monoclinic dicopper tin trisulfide (-1% uniaxial strain along [001]) was studied in r2SCAN meta-GGA, where its volume equals 19.9 Å³/atom. Experimentally, unstrained Cu2SnS3 (Cc) has a volume of 20.11 Å³/atom (diffraction).

Within GAM, TiTaCu (space group P4/nmm) (at 9 GPa) (remark: without LO-TO splitting) is found to have a highest zone-center phonon of 278 cm-1.

ZrRhBi (space group F-43m) (+2% biaxial strain in the (001) plane, other dimensions held) was studied in DFT (PBEsol) (remark: doubtful), where its mean electronic relative permittivity equals 19.86 and its long-wavelength refractive index (mean over directions) equals 4.456.

Within SevenNet-0 (machine-learned potential), V3Mo5 (space group P4/mmm) (-1.5% biaxial strain in the (001) plane, other dimensions held) is found to have an energy relative to the unstrained cell of 11.12 meV/atom and a mean in-plane stress, positive in tension of -8.272 GPa.